{"formula": "Ag2ClI", "sg": "R-3m", "xc": "DFT-PBEsol", "remark": "doubtful: the gap is so narrow that the bands may be inverted", "hole mass (harmonic mean over directions) [m_e]": 0.396}
{"formula": "InGa2Sb2As", "sg": "P3m1", "xc": "DFT-PBEsol", "density [g/cm³]": 5.539, "mean distance to the nearest neighbour [Å]": 2.619, "lattice constant a [Å]": 4.317, "lattice constant c [Å]": 10.64, "mean distance from the Sb site to its 4 nearest neighbours [Å]": 2.681}
{"formula": "hP12-WB2", "xc": "MACE-MPA-0 (machine-learned potential)", "volume [Å³ per atom]": 9, "measured": "volume = 8.91 Å³/atom (diffraction)"}
{"formula": "Au3Ag3Sn2", "sg": "Pmm2", "xc": "PET-OMAD-S (machine-learned potential)", "shear modulus (Hill average) [GPa]": 13.76, "Young's modulus (Hill average) [GPa]": 39.45}
{"formula": "CuSn2ZnO4", "sg": "P4mm", "xc": "PBE+D3(BJ)", "volume [Å³ per atom]": 14}
{"formula": "CdCl2", "sg": "R-3m", "case": "+4.5% shear strain between [1-100] and [0001]", "xc": "rev-vdW-DF2", "remark": "without LO-TO splitting", "highest zone-center phonon [cm⁻¹]": 224}
{"formula": "LaPdGa2", "sg": "Cmmm", "case": "uniaxial strain ∥ [001]: -3%, transverse dimensions constant", "xc": "PBE+rVV10L", "density of states within about 0.2 eV of the Fermi level [states/eV per atom]": 0.643}
{"formula": "BiSbIBr5", "case": "2D form, strained +0.75% along both in-plane axes", "xc": "HSE06@PBE", "remark": "doubtful", "electron affinity [eV]": 4.2}
{"formula": "Ni2In3", "sg": "P-3m1", "xc": "DFT-PBEsol", "density of states within about 0.2 eV of the Fermi level [states/eV per atom]": 0.352}
{"formula": "Li2WO4", "sg": "Fd-3m", "xc": "DFT-PBE", "hole mass (harmonic mean over directions) [m_e]": 1.787}
{"formula": "In2GaSe2S", "sg": "Cm", "xc": "HSE06@PBE", "calculated band gap [eV]": 1.3}
{"formula": "BePdF6", "sg": "R-3", "case": "-1.2% isotropic strain within the (0001) plane", "xc": "revPBE", "hole mass (harmonic mean over directions) [m_e]": 3.223}
{"formula": "InAlO3", "sg": "R3m", "xc": "AM05", "volume [Å³ per atom]": 11}
{"formula": "MgAg", "sg": "R-3m", "xc": "DFT-PBEsol", "volume [Å³ per atom]": 18, "measured": "MgAg (Pm-3m): volume = 17.64 Å³/atom (diffraction)"}
{"formula": "CuAuReCl6", "sg": "R3", "xc": "rev-vdW-DF2", "density [g/cm³]": 5.454, "mean distance to the nearest neighbour [Å]": 2.333, "lattice constant a [Å]": 6.331, "lattice constant c [Å]": 17.35, "mean distance from the Cu site to its 3 nearest neighbours [Å]": 2.266}
{"formula": "CoPd2Si6", "sg": "P-3m1", "xc": "PET-OMat-S (machine-learned potential)", "bulk modulus [GPa]": 134}